Computed values

Rb2HfCl6 (space group R-3) by GGA-PBEsol -> computed min. direct gap 4.087 eV
M-YNbO4 by PBEsol+U -> computed maximum bandgap in the neighbourhood of the Fermi energy 3.556 eV, computed energy separation between the highest filled and lowest empty states 3.556 eV [measured: optical gap = 4.4 eV (at an unstated temperature, from Tauc plots of transmittance, on a single crystal)]